Calculated properties

PBEsol predicts that Fe2AlB2 MAB phase (biaxial ε∥ = +1.6%, (001) plane) has a lattice constant a of 2.941 Å, a lattice constant b of 11.17 Å, a lattice constant c of 2.757 Å, a density of 5.875 g/cm³, a mean distance to the nearest neighbour of 2.016 Å and a shortest distance from Al to its first shell of neighbours of 2.307 Å. Measurements on Fe2AlB2 (orthorhombic Fe2AlB2 type, Cmmm) find a = 2.926, b = 11.025, c = 2.871 Å (300 K, X-ray powder diffraction, on the paper's own axes).
r2SCAN gives SrAuAs (space group P63/mmc) a shear modulus (Hill average) of 36.93 GPa, a Young's modulus (Hill average) of 92.82 GPa, an elastic constant C11 of 149.5 GPa, an elastic constant C12 of 60.76 GPa, an elastic constant C13 of 26.36 GPa and an elastic constant C33 of 83.58 GPa.